First-principles data

SnPt2TiCa (I-4m2) by vdW-DF3-opt2 -> volume per atom 21 Å³/atom
Zn3HgSe4 (Amm2) by evGW0@PBEsol -> calculated electronic band gap 1.4 eV
CuAg (P6/mmm) by DFT-PBEsol -> N(E) within ~0.2 eV of E_F 0.316 states/eV per atom, Voigt–Reuss–Hill shear modulus 33.16 GPa, Young's modulus E in the Hill approximation 90.22 GPa, c11 169.8 GPa, c12 98.10 GPa, c13 66.17 GPa
MoNbTi2N2 (Imm2), on the lattice of Ti2VMoN2 by DFT (LDA) -> N(E) within ~0.2 eV of E_F 0.538 states/eV per atom
ordered Ba0.5Sr0.5Al2 (F-43m) by DFT-r2SCAN -> volume per atom 25 Å³/atom
sphalerite ZnTe, +1.6% uniaxial strain along [111], other dimensions held by DFT-PBEsol -> total energy per atom referenced to zero strain 1.856 meV atom⁻¹, uniaxial stress σ (positive in tension) 1.448 GPa
NbLu6O12 (R-3) by HISS -> volume per atom 13 Å³/atom
ordered Hg0.5Zn0.5S0.5Se0.5 (R3m) by PET-MAD-S 1.6 (machine-learned potential) -> heat of formation -0.6 eV atom⁻¹
Sn6Cu3Ni2Co (R-3) by r²SCAN+rVV10 -> N(E) within ~0.4 eV of E_F 0.470 states/eV per atom, formation energy referenced to the P-3m1 phases of NiCuSn2 and CoCuSn2 0.545 meV atom⁻¹
Sc3LaN4 (P-6m2) by DFT-r2SCAN -> volume per atom 16 Å³/atom
AuK2Cl4 (P4/mmm) by DFT-HSE06 -> c44 5.26 GPa, ω_max(Γ) of the simulation cell 275.3 cm-1, Hill-averaged Poisson ratio 0.271, speed of sound (longitudinal, polycrystalline) 2.559 km s⁻¹, polycrystalline transverse sound velocity 1.433 km s⁻¹, Debye temperature from elastic constants 151.5 K
BaPdLiGa (R3m), on the lattice of BaPdCuGa by DFT-r2SCAN -> N(E) within ~0.2 eV of E_F 0.725 states/eV per atom, average v_F 3.533 10⁵ m/s
CuAu-ordered GaAlN2 (P-4m2) by DFT (LDA) -> volume per atom 11 Å³/atom
ZnHg2PbTe2S2 (Pmm2) by DFT-PBEsol (remark: doubtful: the cell and its end members may not have kept one structure) -> formation energy referenced to the Pmm2 phases of PbHg2ZnTe4 and PbHg2ZnS4 61.46 meV atom⁻¹
scheelite-type CaMoO4 (I41/a), +2% biaxial strain in the (110) plane by DD-RSH-CAM -> calculated electronic band gap 6.5 eV [experiment: unstrained CaMoO4 (tetragonal scheelite, I41/a): band gap = 4.5 eV (single crystal, optical absorption)]
ordered SrZr0.5Ti0.5O3 (Pm) by AM05 (remark: doubtful: it includes the strain energy of another functional's geometry) -> formation energy referenced to the P21/m phases of SrTiO3 and SrZrO3 7.178 meV atom⁻¹